Crystal, Space group, Functional, Result, lab value
rhombohedral VCl₃ (vanadium(III) chloride), No. 148, r2SCAN, lattice constant a 6.119 Å; lattice constant c 18.121 Å, "a = 6.045 Å (FeCl3 type, X-ray powder diffraction)"
demicheleite-(I) (bismuth sulfoiodide), -, "r²SCAN, corrected for spin-orbit coupling", formation energy -0.38 eV/atom, "formation enthalpy -116.3 kJ/mol (powder, 298 K, decomposition pressure measurements)"